First-principles data

* ordered In₀.₂₅Ga₀.₇₅S [P3m1]: PET-MAD-S 1.6+D3(BJ) (machine-learned potential) ΔH_f -0.8 eV per atom
* ordered Rb₀.₅K₀.₅Cl [P4/mmm], +1% uniaxial strain along [100]: PBE energy relative to the unstrained structure 0.193 meV per atom, uniaxial stress σ (positive in tension) 0.176 GPa
* ordered Ga₀.₅In₀.₅N [P3m1]: LDA atomic volume 13 Å³ per atom
* Ca₂TiSnO₆ [Pmm2]: PBE (remark: doubtful) CBM effective mass 1.54 m0
* Sc₃YAl₂N₆ [Pmm2]: MACE-MPA-0 (machine-learned potential) (remark: without LO-TO splitting) highest Γ-point phonon frequency 687 cm^-1
* gallium antimonide (GaSb), on the lattice of InSb: PW91 (remark: without LO-TO splitting) highest Γ-point phonon frequency 155 cm^-1; vs experiment: unstrained GaSb (zinc blende, F-43m): highest zone-centre phonon = 225.6 cm⁻¹ (Raman scattering)
* ordered NiGe₀.₅Si₀.₅ [P2₁/m]: LAK density of states N(E) averaged over approximately E_F ± 0.2 eV 0.272 states/eV per atom
* WSeTe, two-dimensional structure, +1% uniaxial strain along a shortest lattice vector: HSE06@PBE IP 4.9 eV